| compound | symmetry | case | functional | result | measured |
|---|---|---|---|---|---|
| Na₂Al₂PoTe₃ | Fmm2, No. 42 | - | r2SCAN | maximum phonon frequency at Γ (simulation cell) 335.8 1/cm; enthalpy of mixing ΔH_mix from the I4/mcm end members NaAlPo₂ and NaAlTe₂ 2.383 meV/atom | - |
| HfGe | Fm3̄m, No. 225 | - | r2SCAN-L | volume 19.9 Å^3/atom | - |
| W₄TiC₅ | Amm2, No. 38 | - | HSEsol | density of states within about 0.2 eV of the Fermi energy 0.404 states/eV per atom | - |
| W₂N | P6₃/mmc, No. 194 | - | HSE06 | softest optical mode frequency at q = 0 (negative if unstable) 50.04 1/cm | - |
| Y₃InO₆ | R3, No. 146 | - | r2SCAN | volume 14.1 Å^3/atom | - |
| Ba₂BiNbO₆ | R3̄, No. 148 | -2% biaxial strain parallel to (0001) | MS1 | volume 15.6 Å^3/atom | - |
| MgCd₃SeTe₃ | P3m1, No. 156 | uniaxial strain ∥ [112̄0]: -1.5% | HSE06 | avg. transverse strain εT 0.491 % | - |
| TiRh₅ | Cmmm, No. 65 | at 15 gigapascals | optB88-vdW | density of states within about 0.2 eV of the Fermi energy 1.031 states/eV per atom | - |
| Sc₃GaN | Pm3̄m, No. 221 | - | SevenNet-0 (machine-learned potential) | isotropic aggregate VP 6.639 km s⁻¹; transverse sound velocity vt of the polycrystalline aggregate 3.613 km s⁻¹; elastic Debye temperature θD 465.2 K | - |
| AlBNP | P3m1, No. 156 | at 15 gigapascals | HSE06 | calculated minimum direct band gap 2.564 eV | - |
| Hf₄Si₂CN | P3̄m1, No. 164 | - | PBEsol | volume 14.8 Å^3/atom | - |
| Mg₂V₂O₇ | C2/m, No. 12 | -1% biaxial strain parallel to (100) | LDA | volume 11.7 Å^3/atom | unstrained Mg2V2O7 (P-1): volume = 12.13 Å³/atom (diffraction) |
| BaMgInSn₂ | I4̄m2, No. 119 | - | HSE06 | ΔEf -0.46 eV atom⁻¹ | - |
| MgAl2TiO6 | R-3 | - | rigid-ion Morse (force field) | Voigt–Reuss–Hill shear modulus 76.43 GPa; isotropic Young's modulus in the Voigt–Reuss–Hill (VRH) scheme 197.7 GPa; elastic constant C11 365.6 GPa; elastic constant C12 166.1 GPa; elastic constant C13 81.85 GPa; elastic constant C33 176.7 GPa | - |
| SrZn₂SnSi | I4mm, No. 107 | - | OFR2 | density of states within about 0.2 eV of the Fermi energy 0.214 states/eV per atom | - |
| LiO | C2/m | -2.4% uniaxial strain along [010] | SCAN | E(ε) − E(0) 1.554 meV/atom; uniaxial normal stress (compression negative) -2.176 GPa | - |
| VPd3 | Pm-3m | - | r2SCAN+rVV10 | net magnetic moment μ 0.34 Bohr magnetons per atom | - |
| Hf₃ZrZn₂In₂ | I4mm, No. 107 | - | r2SCAN | density of states within about 0.4 eV of the Fermi energy 0.743 states/eV per atom; maximum phonon frequency at Γ (simulation cell) 205.1 1/cm; enthalpy of mixing ΔH_mix from the P4/mmm end members Zr₂ZnIn and Hf₂ZnIn -1.728 meV/atom | - |
| Ni4SnSiO8 | F-43m | - | vdW-DF | highest spin moment of any atom 1.568 μ_B | - |
| chalcopyrite AgGaSe₂ | - | - | PET-MAD-S 1.6 (machine-learned potential) | volume 24.9 Å^3/atom | volume = 24.26 Å³/atom (diffraction) |
| Ge3Si2 | Imm2 | - | GFN1-xTB (tight binding) | volume 23.4 Å^3/atom | - |
| NaLa₂TaS₆ | P2₁/c, No. 14 | - | MACE-MPA-0+D3(BJ) (machine-learned potential) | Voigt–Reuss–Hill shear modulus 30.50 GPa; isotropic Young's modulus in the Voigt–Reuss–Hill (VRH) scheme 79.32 GPa; maximum phonon frequency at Γ (simulation cell) 377.7 1/cm; νH 0.300; isotropic aggregate VP 4.602 km s⁻¹; transverse sound velocity vt of the polycrystalline aggregate 2.458 km s⁻¹ | - |
| B₂NP | Pmn2₁, No. 31 | - | r2SCAN+D4 | calculated minimum direct band gap 0.943 eV | - |
| thortveitite-type Y₂Si₂O₇ | - | - | PBEsol | volume 12.9 Å^3/atom | volume = 12.91 Å³/atom (100 K, diffraction) |
| CsAgSi₂ | P4₂/mmc, No. 131 | - | vdW-DF2 | direction-averaged hole mass mh (harmonic mean) 0.779 mₑ; maximum phonon frequency at Γ (simulation cell) 662.7 1/cm | - |
| MnFeGa₂ | Fm3̄m, No. 225 | at the lattice parameters of MnFeAl₂ | r2SCAN | density of states within about 0.2 eV of the Fermi energy 0.707 states/eV per atom; average vF 4.082 10⁵ m/s; spin polarisation of the electronic states near the Fermi level -55.67 %; highest spin moment of any atom 3.383 μ_B | - |
| CaMg₃Sb₂N₆ | P1, No. 1 | - | r2SCAN | me* 0.25 mₑ | - |
| Cd4MgSe2Te3 | Imm2 | - | BEEF-vdW | ΔEf -0.60 eV atom⁻¹ | - |
| Ag | Fm-3m | - | PBEsol | volume 16.7 Å^3/atom | volume = 16.87 Å³/atom (diffraction) |
| Cu2NiIn | P4/mmm | - | PBEsol | ΔEf -0.03 eV atom⁻¹ | - |
| MgHg₂Cl₆ | C2/m, No. 12 | - | PET-OMat-S+D3(BJ) (machine-learned potential) | volume 25.0 Å^3/atom | - |
| Sc₃Cu₃SiGe₂ | P6̄2m, No. 189 | - | LDA | volume 15.0 Å^3/atom | - |